When Rh2O3(II)-type In2O3 is calculated with MACE-MPA-0 (machine-learned potential), the shear modulus (Hill average) is 66.88 GPa and the Young's modulus (Hill average) is 175.6 GPa. Measurements on In2O3 (phase not stated) find a Young's modulus of 160.03 GPa (film, 298 K, crystallised by plasma bombardment at -800 V bias, on glass, 30 nm indentation depth, nanoindentation).
We ran PET-OMat-S (machine-learned potential) on PtCo2Si6 (No. 71) and found that its shear modulus (Hill average) is 46.85 GPa and its Young's modulus (Hill average) is 128.5 GPa.
We ran MACE-MPA-0 (machine-learned potential) on MgSnSTe (No. 123) and found that its shear modulus (Hill average) is 23.47 GPa, its Young's modulus (Hill average) is 60.26 GPa, its elastic constant C11 is 89.92 GPa, its elastic constant C12 is 43.96 GPa, its elastic constant C13 is 19.01 GPa and its elastic constant C33 is 79.57 GPa.
We ran MACE-MPA-0 (machine-learned potential) on CoCu (No. 166) and found that its shear modulus (Hill average) is 76.98 GPa, its Young's modulus (Hill average) is 201.4 GPa, its elastic constant C11 is 331.0 GPa, its elastic constant C12 is 149.3 GPa, its elastic constant C13 is 84.36 GPa and its elastic constant C33 is 292.1 GPa.
When fcc Ir is calculated with GFN1-xTB (tight binding), the shear modulus (Hill average) is 108.5 GPa, the Young's modulus (Hill average) is 277.7 GPa, the elastic constant C11 is 348.3 GPa, the elastic constant C12 is 141.7 GPa, the elastic constant C44 is 112.0 GPa and the Poisson's ratio (Hill average) is 0.280. Measurements on it find a shear modulus of 209 GPa (polycrystal, 298 K), a Young's modulus of 528 GPa, a C11 of 580 GPa (single crystal, 300 K), a C12 of 242 GPa (fcc, 298 K), a C44 of 256 GPa (fcc, 298 K) and a Poisson's ratio of 0.26.
We ran PBE+D3(BJ) on zinc-blende CdSe (F-43m) and found that its shear modulus (Hill average) is 13.78 GPa, its Young's modulus (Hill average) is 37.81 GPa, its elastic constant C11 is 59.34 GPa, its elastic constant C12 is 43.96 GPa and its elastic constant C44 is 20.37 GPa. In the lab, CdSe (F-43m) shows a Young's modulus of 53 GPa (film, on GaSb (211)B substrate, nanoindentation). In the lab, CdSe (P63mc) shows a shear modulus of 15.3 GPa.
We ran DFT (PBEsol) on K2PtH4 (No. 139) and found that its shear modulus (Hill average) is 8.81 GPa, its Young's modulus (Hill average) is 22.73 GPa, its elastic constant C11 is 27.02 GPa, its elastic constant C12 is 11.58 GPa and its elastic constant C13 is 12.50 GPa.
We ran MACE-MPA-0 (machine-learned potential) on Zr3MoSi4 (No. 6) and found that its shear modulus (Hill average) is 94.62 GPa and its Young's modulus (Hill average) is 235.6 GPa.
We ran SevenNet-l3i5 (machine-learned potential) on Mn3FeF8 (No. 10) and found that its shear modulus (Hill average) is 25.31 GPa, its Young's modulus (Hill average) is 68.49 GPa, its Poisson's ratio (Hill average) is 0.353, its longitudinal speed of sound in a polycrystal is 5.408 km/s, its transverse speed of sound in a polycrystal is 2.577 km/s and its elastic Debye temperature is 362.1 K.
When zinc blende GaSb is calculated with vdW-DF2, the shear modulus (Hill average) is 20.14 GPa, the Young's modulus (Hill average) is 49.37 GPa, the elastic constant C11 is 50.09 GPa, the elastic constant C12 is 19.92 GPa, the elastic constant C44 is 24.45 GPa and the Poisson's ratio (Hill average) is 0.226. Experimentally, GaSb (F-43m) has a shear modulus of 34.2 GPa (isotropic average of measured elastic constants), a Young's modulus of 88 GPa (zincblende, isotropic polycrystal average), a C11 of 89.7 GPa (single crystal, 298 K, adiabatic), a C12 of 40.2 GPa (300 K), a C44 of 43.2 GPa (cubic) and a Poisson's ratio of 0.3 (sphalerite).
When MgHgS2 (P-4m2) is calculated with PET-OMat-S (machine-learned potential), the shear modulus (Hill average) is 17.53 GPa, the Young's modulus (Hill average) is 47.31 GPa, the elastic constant C11 is 82.51 GPa, the elastic constant C12 is 31.09 GPa, the elastic constant C13 is 45.54 GPa and the elastic constant C33 is 61.71 GPa.
We ran PET-OMat-S (machine-learned potential) on MoMnB4 (No. 47) and found that its shear modulus (Hill average) is 133.1 GPa, its Young's modulus (Hill average) is 339.3 GPa and its highest zone-centre vibration of the computed cell is 903.4 cm⁻¹.